DFT results

DFT-r2SCAN predicts that a Sc-on-Zr substitution (ScZr) in GaRhZr in P-62m (16.7% Sc) (remark: doubtful: the cell's symmetry or starting geometry may have kept it from a lower structure) has a lattice constant a of 7.168 Å, a lattice constant c of 3.414 Å, a mean distance from the doped site to its 13 nearest neighbours of 2.992 Å and a change in volume per atom of 0.093 %.

r2SCAN+rVV10 gives a Si-on-S substitution (SiS) (site 4 of 6) in NbS3-I in P-1 (1 in 24) a lattice constant a of 5.000 Å, a lattice constant b of 6.707 Å, a lattice constant c of 9.218 Å, a mean distance from the doped site to its 4 nearest neighbours of 2.677 Å and a change in volume per atom of -0.222 %.

DFT-r2SCAN predicts that a Li-on-Cd substitution (LiCd) in Bi2CdRa2 in C2/c (1 in 6) has a lattice constant a of 10.66 Å, a lattice constant b of 15.05 Å, a lattice constant c of 7.422 Å, a mean distance from the doped site to its 4 nearest neighbours of 3.015 Å and a change in volume per atom of -0.592 %.

DFT-r2SCAN predicts that an As-on-N substitution (AsN) (next to 4 Al) in Al3Ga2N4P in I-4m2 (25% As) has a lattice constant a of 3.461 Å, a lattice constant c of 23.95 Å, a mean distance from the doped site to its 4 nearest neighbours of 2.354 Å and a change in volume per atom of 17.44 %.

DFT-r2SCAN predicts that In4Pd3 in C2/m (remark: doubtful: two programs disagree under PBEsol) has a lattice constant a of 7.159 Å.

DFT-PBEsol gives a Ru-on-Co substitution (RuCo) in Co2La5Sn in Fmmm (1 in 8) a lattice constant a of 11.04 Å, a lattice constant b of 11.09 Å, a lattice constant c of 13.80 Å, a mean distance from the doped site to its 9 nearest neighbours of 2.989 Å and a change in volume per atom of 0.569 %.

DFT-r2SCAN predicts that Li substituting for Zn in HfPdZn4 in P6/mmm (1 in 24) has a lattice constant a of 4.284 Å, a lattice constant c of 5.719 Å, a mean distance from the doped site to its 11 nearest neighbours of 2.783 Å and a change in volume per atom of -0.086 %.

DFT-r2SCAN predicts that a Cu-on-Ni substitution (CuNi) in NiO3Ti in R3c (1 in 8) (remark: not the ground state; doubtful) has a lattice constant a of 5.011 Å, a lattice constant c of 13.81 Å, a mean distance from the doped site to its 6 nearest neighbours of 2.082 Å and a change in volume per atom of 0.149 %.

DFT-r2SCAN gives a Sc-on-vanadium substitution (Sc_{V}) in MgO3V in Cmcm (1 in 8) a lattice constant a of 5.264 Å, a lattice constant b of 10.16 Å, a lattice constant c of 5.240 Å, a mean distance from the doped site to its nearest neighbour of 1.802 Å and a change in volume per atom of 1.048 %.

DFT-r2SCAN gives Ag substituting for Ir (site 1 of 2) in W2Ir3Co3 in Amm2 (1 in 12) a lattice constant a of 4.302 Å, a lattice constant b of 5.397 Å, a lattice constant c of 9.171 Å, a mean distance from the doped site to its 12 nearest neighbours of 2.696 Å and a change in volume per atom of 0.667 %.

DFT-r2SCAN gives a Ga-on-Zn substitution (GaZn) (next to 4 Ru and 8 Zn) in Ag2RuZn5 in C2/m (1 in 20) a lattice constant a of 5.486 Å, a lattice constant b of 5.487 Å, a lattice constant c of 8.200 Å, a mean distance from the doped site to its 12 nearest neighbours of 2.691 Å and a change in volume per atom of 0.252 %.

DFT-r2SCAN predicts that Na2Se3Zr in C2/m has a lattice constant a of 6.948 Å, a lattice constant b of 12.05 Å and a lattice constant c of 7.235 Å. Measurements on it find a = 6.952, b = 12.01, c = 7.257 Å (single crystal, single-crystal X-ray diffraction, on the paper's own axes).